Simulation summary

1. strontium hydride bromide in P4/nmm, in the SrHI lattice: DFT (LDA) relative permittivity ε_r (electronic contribution, averaged over directions) 3.657, orientationally averaged refractive index in the long-wavelength limit 1.912, optical anisotropy Δn (n_e − n_o) -0.046
2. TaVN2 in P3m1, -3% uniaxial strain along [0001]: DFT (r2SCAN) theoretical band gap 0.0 eV
3. silver aluminum disulfide in P3m1, uniaxial [11̄00] strain of +2%: PBE+D3(BJ) volume per atom 18 Å3/atom; vs measured: unstrained AgAlS2 (P3m1): volume = 18.14 Å³/atom (diffraction)
4. gamma-CuTi-type ZrAg: MEAM (force field) compression modulus 103 GPa